Simulation summary

Calculations on orthorhombic CaLaNi₂Si₄ (space group Amm2) (at 6 GPa) with DFT (PBEsol) (remark: without LO-TO splitting) yield a top optical phonon of 433 cm⁻¹. Calculations on cubic TaIrSi (space group F4̄3m) with hybrid DFT (HSE06) yield a volume of 17.1 Å³ per atom. When TaIrSi (Pnma) is measured, the volume is 14.64 Å³/atom (diffraction). With hybrid DFT (HSE06), we obtain for orthorhombic PtSnS (space group Pca2₁) a calculated band gap of 1.02 eV. With hybrid DFT (HSE06), we obtain for tetragonal Co₂HfSi₂ (space group I4/mmm) (-0.75% isotropic strain within the (100) plane) a volume of 12.9 Å³ per atom. With DFT (PBEsol), we obtain for La2CdAl7 (space group P4mm) a volume of 21.2 Å³ per atom. With DFT (PBEsol), we obtain for LuGaAl2S6 (space group R3m) a mean electron mass of 0.27 electron masses. With hybrid DFT (HSE06), we obtain for tetragonal V₂Ni₅Pd (space group I4/mmm) a volume of 11.8 Å³ per atom. Calculations on cubic RuCuGaAl (space group F4̄3m) with OFR2 yield an energy of formation of -0.26 eV per atom.